DFT results

ordered Ba0.25Ca0.75O (P63/mmc)
functional: HSE06
computed VBM–CBM gap: 3.43 eV

ordered InP0.75Sb0.25 (I-42m)
functional: N12
me*: 0.04 mₑ

hexagonal SnFe3, -1% uniaxial strain along [1-100]
functional: PBEsol
volume: 13.1 Å³/atom
lab value: unstrained SnFe3 (P63/mmc): volume 13.98 Å³/atom (diffraction)

TiHgCu2Te4 (I-42m)
functional: PBEsol
volume: 28.0 Å³/atom

ScYLa2O6 (R3)
functional: HISS
compression modulus: 140 GPa

ZrPt4S5Se5 (P3m1)
functional: LDA
remark: doubtful: the gap is so narrow that the bands may be crossed or inverted
computed lowest direct band-gap energy E_dir: 0.609 eV

MoSc2B6 (P6/mmm)
functional: r²SCAN
intrinsic resistivity at 300 K: 14.2 μΩ-cm

AgKF6 (R-3m), at 4.5 GPa
functional: r²SCAN
remark: doubtful: two programs disagree under PBEsol
volumetric change: -12.11 %

BiLiNa2 (P63/mmc), on the lattice of Na2LiSb
functional: WC
computed VBM–CBM gap: 0.16 eV

InPd2Au (P4/mmm)
functional: LDA
wavenumber of the lowest-lying optical phonon at the Brillouin zone centre (negative if imaginary): 108.8 1/cm

MgB2Se2S2 (Cm)
functional: LDA
remark: doubtful
direction-averaged hole mass mh (harmonic mean): 0.550 mₑ

CoFeTiSi (F-43m), -0.75% biaxial strain in the (001) plane
functional: vdW-DF
electronic density of states near the Fermi level (within about 0.2 eV): 0.493 states/eV per atom
average Fermi velocity: 2.171 10⁵ m/s
spin polarisation in the vicinity of the Fermi level: 98.22 %
maximum atom-resolved spin moment: 0.586 μB

In6P3AsSb2 (P3m1), -1.5% uniaxial strain along [1-100]
functional: PBEsol
remark: without LO-TO splitting
highest phonon wavenumber at q = 0 (without LO–TO splitting): 313 1/cm

TlAl2Ir3Mn3Ta3 (Imm2), -2.25% biaxial strain in the (001) plane
functional: r²SCAN
volume: 14.3 Å³/atom

CoMn (Pmma), +0.5% biaxial strain in the (001) plane
functional: MEAM (force field)
remark: without LO-TO splitting
highest phonon wavenumber at q = 0 (without LO–TO splitting): 249 1/cm

GaGeSe (R-3m)
functional: rVV10
cell parameter a: 3.963 angstrom
unit-cell edge length c: 33.64 angstrom
mass density: 4.818 g/cc
mean nearest-neighbor separation: 2.492 angstrom
average nearest-neighbor distance around Ge (CN = 4): 2.457 angstrom

HfK2Cl4Br2 (I4/m)
functional: DD-RSH-CAM
computed lowest direct band-gap energy E_dir: 6.893 eV

ordered Ba0.5Sr0.5Cd2ZnAg (Amm2)
functional: PBEsol
mass density: 7.104 g/cc
mean nearest-neighbor separation: 2.820 angstrom
cell parameter a: 6.327 angstrom
b-axis lattice constant: 6.336 angstrom
unit-cell edge length c: 11.91 angstrom
average nearest-neighbor distance around Ba (CN = 16): 3.578 angstrom

Re2SrBa2O8 (R-3m)
functional: PBEsol
remark: not the ground state; doubtful: two programs disagree under PBEsol
maximum atom-resolved spin moment: 0.831 μB

GaKTe2 (I4/mcm)
functional: r²SCAN
direction-averaged hole mass mh (harmonic mean): 0.604 mₑ

K3Cs2FrBr6 (C2/m)
functional: PBEsol
speed of sound (longitudinal, polycrystalline): 2.462 km s⁻¹
transverse wave speed cT in a polycrystalline solid: 1.335 km s⁻¹
elastic-constant Debye temperature TD: 128.7 K

ordered Hf0.75Ti0.25TaGe (I4mm)
functional: r²SCAN
formation energy: -0.58 eV/atom

W5TiN6 (P3m1)
functional: PBEsol
mass density: 12.56 g/cc
mean nearest-neighbor separation: 1.960 angstrom
cell parameter a: 2.940 angstrom
unit-cell edge length c: 18.57 angstrom
average of the 4 shortest interatomic distances from the Ti site: 1.912 angstrom

HfSe (P63/mmc), on the lattice of TiSe
functional: HSE06
remark: without LO-TO splitting
highest phonon wavenumber at q = 0 (without LO–TO splitting): 287 1/cm